r²SCAN+U predicts that monoclinic WO2 [P21/c] has a bulk elastic modulus of 243 GPa.

r2SCAN gives RhGa₂Sn [Cmcm] a bulk elastic modulus of 113 GPa.

r²SCAN+rVV10 gives HfTi₄Te₁₀ [P3̄m1] a bulk elastic modulus of 30 GPa.

r²SCAN+U gives Bi2Fe4O9 [Pbam] a bulk elastic modulus of 89 GPa. In the lab, Bi2Fe4O9 (Pbam) shows a bulk modulus of 74 GPa (X-ray diffraction in a diamond anvil cell).

r2SCAN gives Ni₄Pd [Immm] a bulk elastic modulus of 206 GPa.

r²SCAN+rVV10 gives BiSe2 [C2/m] a bulk elastic modulus of 27 GPa.

r²SCAN+U gives Sr₂MnRuO₆ [I4/m] a bulk elastic modulus of 157 GPa.

r2SCAN gives Mg₂Ir [I4/mmm] a bulk elastic modulus of 84 GPa.

r2SCAN gives Y₃Zn₄Al₇ [C2/m] a bulk elastic modulus of 86 GPa.

r2SCAN predicts that MnPd₅Sn [P4/mmm] has a bulk elastic modulus of 144 GPa.

r2SCAN predicts that ZrCo4Ge2 [P42/mnm] has a bulk elastic modulus of 172 GPa.

r2SCAN predicts that V7Rh [I4/mmm] has a bulk elastic modulus of 214 GPa.